Calculated properties

ZnAg3 in #221 by GGA-PBE (remark: without LO-TO splitting) -> highest zone-center phonon 160 cm⁻¹
Ru4Rh in #139 by r2SCAN+rVV10 -> density of states within about 0.2 eV of the Fermi level 1.034 states/eV per atom
Ru5Rh in #164 by GGA-PBE -> lattice constant a 2.723 Å, lattice constant c 25.80 Å, density 12.19 g/cm³, mean distance to the nearest neighbour 2.648 Å, shortest distance from Rh to its first shell of neighbours 2.698 Å, longest distance from Rh to its first shell of neighbours 2.723 Å
ZrGeTe4 in #36, +2.25% [100]/[001] shear strain by DFT-LDA -> energy relative to the unstrained cell 0.935 meV/atom, shear stress 0.469 GPa
scheelite (CaWO4), at a pressure of 6 GPa by r²SCAN -> electron effective mass 3.75 electron masses
ordered Ge0.5Si2.5N4 in #6, +0.75% isotropic strain within the (001) plane by MACE-MPA-0+D3(BJ) (machine-learned potential) -> energy relative to the unstrained cell 1.641 meV/atom, mean in-plane stress, positive in tension 3.232 GPa
ordered Sc2Hf0.5Zr0.5O5 in #38 by MACE-MPA-0+D3(BJ) (machine-learned potential) -> shear modulus (Hill average) 65.77 GPa, Young's modulus (Hill average) 173.8 GPa, Poisson's ratio (Hill average) 0.321, longitudinal speed of sound in a polycrystal 7.338 km/s, transverse speed of sound in a polycrystal 3.764 km/s, elastic Debye temperature 525.5 K
hcp Li by GGA-PBEsol -> lowest optical phonon at the zone centre (negative if imaginary) 107.1 cm⁻¹
β-Si3N4 by GGA-PBE -> lowest optical phonon at the zone centre (negative if imaginary) 176.8 cm⁻¹, mean electronic relative permittivity 4.267; vs measured: electronic permittivity 4
rutile SnO2, +1.6% isotropic strain within the (001) plane by MACE-MPA-0 (machine-learned potential) -> lowest optical phonon at the zone centre (negative if imaginary) 125.1 cm⁻¹
In5AlP6 in #115, under uniaxial strain of +2.4% in the [001] direction by HSE06@PBE -> computed band gap 1.32 eV
ordered Hf0.5Zr0.5N in #187 by GGA-PBEsol -> formation energy -1.93 eV per atom
Mo2SSe3 in Pmn21 by r2SCAN+D3(BJ) (remark: doubtful) -> electron effective mass 0.60 electron masses
GeSb2STe3, sheet, +3% uniaxial strain in its plane, at right angles to a shortest lattice vector, other dimensions held by GGA-PBE -> electron effective mass 0.12 electron masses
Ta3VO10 in #6, +1% isotropic strain within the (001) plane by GGA-PBE -> longest distance from V to its first shell of neighbours 1.761 Å, strain normal to the (001) plane -0.821 %
AuBiZr2O6 in #123 by GGA-PBEsol -> density 8.368 g/cm³, mean distance to the nearest neighbour 2.198 Å, lattice constant a 4.028 Å, lattice constant c 8.370 Å, mean distance from the Bi site to its 12 nearest neighbours 2.723 Å
AlGa2N3 in #44 by SevenNet-l3i5 (machine-learned potential) -> volume 11.4 Å³ per atom
CuAlTe2 in #156, -1% isotropic strain within the (0001) plane by GGA-PBEsol -> lowest optical phonon at the zone centre (negative if imaginary) 32.95 cm⁻¹
ordered Mg0.375Cd0.625O in #6 by SevenNet-0 (machine-learned potential) -> lowest optical phonon at the zone centre (negative if imaginary) 42.12 cm⁻¹
GeBi2Te4, sheet, in-plane strain: +1.5%, biaxial by revPBE (remark: doubtful) -> electron affinity 4.46 eV
PdNi3GeSi3 in #6 by SevenNet-l3i5 (machine-learned potential) -> formation energy -0.46 eV per atom
ZnSiN2 in #187 by DFT-LDA -> volume 11.4 Å³ per atom
InAl3As4 in Cm, +2% uniaxial strain along [001], other dimensions held by revTPSS -> computed band gap 1.30 eV
ordered W0.75Mo0.25S2 in #44 by GFN1-xTB (tight binding) -> volume 17.2 Å³ per atom
CsNiFeAs2 in #119 by PET-OMat-S (machine-learned potential) -> volume 22.4 Å³ per atom
ordered Pb2ZnSe0.5Te2.5 in #6, under uniaxial strain of +1% in the [100] direction by GGA-PBE -> longest distance from Se to its first shell of neighbours 3.183 Å, mean transverse strain -0.262 %
ordered ScIn0.5Ga0.5O3 in #164 by SevenNet-l3i5 (machine-learned potential) -> elastic constant C44 58.21 GPa
Co3PdSi4 in R3 by MACE-MPA-0 (machine-learned potential) -> bulk modulus 223 GPa
TaNb2C3 in #187 by r2SCAN+rVV10 -> computed band gap 0.00 eV
Zr2AgCuSi4 in #115, under uniaxial strain of +1% in the [110] direction by PET-OMat-S (machine-learned potential) -> volume 16.4 Å³ per atom
TiWO5 in #31, under uniaxial strain of +1% in the [010] direction by GGA-PBE -> volume 13.6 Å³ per atom
La2ScAlO6 in Fm-3m by MACE-MPA-0 (machine-learned potential) -> bulk modulus 179 GPa